Simulation summary

With DFT (PBEsol), we obtain for a 2D form of PtS₂ (remark: without LO-TO splitting) a highest-frequency Γ mode without LO–TO splitting of 335 cm^-1. With PET-OMAD-S (machine-learned potential), we obtain for SiGe (space group P3m1) (-0.75% equibiaxial strain in (0001)) (remark: without LO-TO splitting) a highest-frequency Γ mode without LO–TO splitting of 462 cm^-1. Measurements on Si0.5Ge0.5 (diamond-type random alloy, Fd-3m) find a highest zone-centre phonon of 490 cm⁻¹ (film, 300 K, Raman scattering). Calculations on TiSiO4 (space group P-6m2) with rigid-ion Morse (force field) (remark: without LO-TO splitting) yield a highest-frequency Γ mode without LO–TO splitting of 1066 cm^-1. Calculations on Hf2ZrSnO8 (space group Pmm2) with MACE-MPA-0 (machine-learned potential) (remark: without LO-TO splitting) yield a highest-frequency Γ mode without LO–TO splitting of 658 cm^-1. Calculations on MoCo₂Al (space group P4/mmm) with SevenNet-l3i5 (machine-learned potential) (remark: without LO-TO splitting) yield a highest-frequency Γ mode without LO–TO splitting of 312 cm^-1. With DFT-LDA, we obtain for 2H-WS₂ (space group P6₃/mmc) (+3% equibiaxial strain in (0001)) (remark: without LO-TO splitting) a highest-frequency Γ mode without LO–TO splitting of 427 cm^-1. In experiments on WS2 (P63/mmc), the highest zone-centre phonon is 438 cm⁻¹ (at 300 K, by infrared reflectance, on a pressed pellet). Calculations on TaW₃S₂Se₆ (space group Pm) with GFN1-xTB (tight binding) (remark: without LO-TO splitting) yield a highest-frequency Γ mode without LO–TO splitting of 412 cm^-1. Calculations on TiN (under uniaxial strain of -1% in the [110] direction) with MEAM (force field) (remark: without LO-TO splitting) yield a highest-frequency Γ mode without LO–TO splitting of 555 cm^-1. With r2SCAN meta-GGA, we obtain for LaTeCl (space group P4/nmm) (-3.6% uniaxial strain along [110], other dimensions held) (remark: without LO-TO splitting) a highest-frequency Γ mode without LO–TO splitting of 271 cm^-1. Calculations on WMoO4 (space group P-6m2) (-0.5% uniaxial strain along [1-100]) with PBE+D3(BJ) (remark: without LO-TO splitting) yield a highest-frequency Γ mode without LO–TO splitting of 724 cm^-1. Calculations on TaSi (space group Cmmm) with DFT (PBE) (remark: without LO-TO splitting) yield a highest-frequency Γ mode without LO–TO splitting of 381 cm^-1. With DFT (PBE), we obtain for TiMo (space group Cmmm) (under uniaxial strain of -0.8% in the [010] direction) (remark: without LO-TO splitting) a highest-frequency Γ mode without LO–TO splitting of 229 cm^-1. With PBE+D3(BJ), we obtain for Hf₃Zr₂Se₁₀ (space group P3̄m1) (+0.5% equibiaxial strain in (0001)) (remark: without LO-TO splitting) a highest-frequency Γ mode without LO–TO splitting of 260 cm^-1. Calculations on SnGe₄Se₅ (space group R3m) with PET-OMat-S (machine-learned potential) (remark: without LO-TO splitting) yield a highest-frequency Γ mode without LO–TO splitting of 207 cm^-1. Calculations on LiCaLaHf₃O₉ (space group P3m1) with MACE-MPA-0 (machine-learned potential) (remark: without LO-TO splitting) yield a highest-frequency Γ mode without LO–TO splitting of 825 cm^-1. With MACE-MPA-0 (machine-learned potential), we obtain for CoNiSnS4 (space group Cm) (remark: without LO-TO splitting) a highest-frequency Γ mode without LO–TO splitting of 370 cm^-1. With SevenNet-0+D3(BJ) (machine-learned potential), we obtain for Sb₄S₃Te₃ (space group C2/m) (remark: without LO-TO splitting) a highest-frequency Γ mode without LO–TO splitting of 224 cm^-1. Calculations on GaAl₂AsSb₂ (space group Imm2) (external pressure of 6 GPa) with DFT-LDA (remark: without LO-TO splitting) yield a highest-frequency Γ mode without LO–TO splitting of 395 cm^-1. Calculations on SbAlP₂ (space group Cm) with PET-MAD-S 1.6 (machine-learned potential) (remark: without LO-TO splitting) yield a highest-frequency Γ mode without LO–TO splitting of 457 cm^-1. Calculations on NbW₂MoS₈ (space group Pmm2) with GFN1-xTB (tight binding) (remark: without LO-TO splitting) yield a highest-frequency Γ mode without LO–TO splitting of 440 cm^-1. Calculations on AuAg₃ (space group Cmmm) with EAM (force field) (remark: without LO-TO splitting) yield a highest-frequency Γ mode without LO–TO splitting of 182 cm^-1. Calculations on a sheet of GaSe with DFT-LDA (remark: without LO-TO splitting) yield a highest-frequency Γ mode without LO–TO splitting of 313 cm^-1. With MACE-MPA-0 (machine-learned potential), we obtain for WCoGe (space group P3₁12) (remark: without LO-TO splitting) a highest-frequency Γ mode without LO–TO splitting of 221 cm^-1. Calculations on Ga₂AlAs₃ (space group Imm2) (-0.8% equibiaxial strain in (001)) with PBE+D3(BJ) (remark: without LO-TO splitting) yield a highest-frequency Γ mode without LO–TO splitting of 368 cm^-1.